| Compound | Symmetry | measured | Method | Result |
|---|---|---|---|---|
| Zr3RhAu2Al3 | P-62m | - | r2SCAN meta-GGA | minimum Rh–Al interatomic distance 2.62 Å; minimum Au–Al interatomic distance 2.63 Å; minimum Zr–Rh interatomic distance 2.76 Å |
| RbMnSbCl6 | P312 | - | r2SCAN+U+rVV10 | theoretical smallest valence-to-conduction band separation at the same k-point 3.75 eV; theoretical band gap in the presence of spin-orbit coupling 3.44 eV |
| MoNiGe | Pnma | - | r2SCAN meta-GGA | bare plasma frequency ω<sub>pl</sub> 1.87 eV; RMS Fermi velocity 2.04 ×10⁵ m/s; resistivity–mean free path product (ρλ) 31.5 ×10⁻¹⁶ Ω m²; ω<sub>p</sub>,min 1.50 eV; ω<sub>p</sub>,max 2.15 eV; ρ<sub>0λ</sub> along the best axis 23.8 ×10⁻¹⁶ Ω m² |
| K<sub>3</sub>Ag<sub>2</sub>CrF<sub>9</sub> | #164 | - | r2SCAN+U | minimum Cr–F interatomic distance 1.91 Å; minimum Ag–F interatomic distance 2.20 Å; minimum K–F interatomic distance 2.84 Å |
| lithium triniobate | #14 | band gap 3.89 eV (powder, optical absorption edge) | HSE06 hybrid DFT | theoretical electronic band gap 4.64 eV |
| YScNi<sub>2</sub>Ga<sub>2</sub> | #164 | - | r2SCAN meta-GGA | V<sub>zz</sub> at the Y nucleus -4.98 ×10²¹ V/m²; η<sub>Q</sub>(Y) 0.00; V<sub>zz</sub> at the Sc nucleus 0.26 ×10²¹ V/m²; η<sub>Q</sub>(Sc) 0.00; Sc quadrupolar coupling constant C<sub>Q</sub> (absolute value) 1.37 MHz; highest-frequency Sc NQR line 0.295 MHz |
| Rb<sub>3</sub>Sc<sub>3</sub>NpS<sub>8</sub> | #166 | - | r2SCAN+rVV10 | m<sub>h</sub> (∥ ab) 7.4 m0; hole mass parallel to the c-axis 12 m0 |
| Rb3U2NpO9 | P-3m1 | - | r2SCAN+U | Rb 4p orbital occupancy per atom 5.9; occupied Rb 4p band centre relative to the VBM -9.75 eV; U 6d orbital occupancy per atom 1.6; occupied U 6d band centre relative to the VBM -3.68 eV; U 5f orbital occupancy per atom 2.5; occupied U 5f band centre relative to the VBM -1.52 eV |